r²SCAN predicts that Sm8Pd7PbSb16 (I-4m2) has a bulk elastic modulus of 74 GPa.
r²SCAN predicts that orthorhombic HfPtAl (Pnma) has a bulk elastic modulus of 171 GPa.
r²SCAN gives monoclinic Ta5VC6 (C2/m) a bulk elastic modulus of 315 GPa.
r²SCAN predicts that tetragonal Pr2CoGa4Si2 (I4/mmm) has a bulk elastic modulus of 88 GPa.
r2SCAN+rVV10 predicts that monoclinic C22F14 (C2/m) has a bulk elastic modulus of 19 GPa.
r²SCAN predicts that tetragonal Nb5Ni4P4 (I4/m) has a bulk elastic modulus of 228 GPa.
r2SCAN+rVV10 predicts that Cu2ZnSnSe2S2 (Fmm2) has a bulk elastic modulus of 74 GPa.
r2SCAN+rVV10 gives Bi16Ge16RuTe47 (P1) a bulk elastic modulus of 24 GPa.
r²SCAN predicts that orthorhombic MnSnSb2O8 (Cmmm) has a bulk elastic modulus of 186 GPa.
r2SCAN+U predicts that triclinic Li5Mn9TiO20 (P-1) has a bulk elastic modulus of 131 GPa.
r²SCAN gives orthorhombic KPd2Hg3 (Cmcm) a bulk elastic modulus of 42 GPa.
r²SCAN predicts that tetragonal Ag4AuZn4 (I4/mmm) has a bulk elastic modulus of 110 GPa.
r²SCAN predicts that tetragonal MnPt2 (I41/amd) has a bulk elastic modulus of 206 GPa.
Measurements on V2O3 (karelianite, R-3c) find a bulk modulus of 175 GPa (isothermal, high-pressure XRD). r2SCAN+U+rVV10 predicts that monoclinic V2O3 has a bulk elastic modulus of 221 GPa.
r2SCAN+rVV10 predicts that perovskite-type LuRh3B has a bulk elastic modulus of 209 GPa.
r²SCAN gives tetragonal Rh2HfAl (I4/mmm) a bulk elastic modulus of 205 GPa.
Experimentally, CaIrO3 (Cmcm) has a bulk modulus of 181 GPa (single crystal, single-crystal compression to 8 GPa). r²SCAN predicts that post-perovskite CaIrO3 has a bulk elastic modulus of 180 GPa.
r2SCAN+rVV10 gives monoclinic VSb7As24Te48 (Cm) a bulk elastic modulus of 23 GPa.
r2SCAN+rVV10 predicts that orthorhombic LaNiSn2 (Cmcm) has a bulk elastic modulus of 86 GPa.
r²SCAN gives monoclinic Ca2PtTiO6 (P21/c) a bulk elastic modulus of 189 GPa.
r²SCAN gives orthorhombic FeNi5Al2 (Pbam) a bulk elastic modulus of 194 GPa.
r2SCAN+rVV10 gives trigonal Tl6SeS2 (P31m) a bulk elastic modulus of 23 GPa.
r²SCAN predicts that cubic NiRuCuSi (F-43m) has a bulk elastic modulus of 240 GPa.
r²SCAN predicts that tetragonal Li2PbGeS4 (I-42m) has a bulk elastic modulus of 41 GPa.
r²SCAN predicts that orthorhombic Ti3NbIr2 (Pmmm) has a bulk elastic modulus of 201 GPa.
r2SCAN+rVV10 predicts that Y2TeSe2 (Immm) has a bulk elastic modulus of 44 GPa.
GGA-PBEsol gives orthorhombic Sc6TcPd5 (Cmmm) a bulk elastic modulus of 129 GPa.
r²SCAN predicts that tetragonal Sc3Ir4Zn (P4/mmm) has a bulk elastic modulus of 190 GPa.
r²SCAN gives Zr2GeAs3 (P-4m2) a bulk elastic modulus of 115 GPa.
r²SCAN gives rhombohedral ThIr3 (R-3m) a bulk elastic modulus of 235 GPa.
r2SCAN+D4 gives VSCl (Pmmn) a bulk elastic modulus of 30 GPa.
r2SCAN+rVV10 predicts that monoclinic ordered SnTe0.25Se0.75 (Pm) has a bulk elastic modulus of 29 GPa.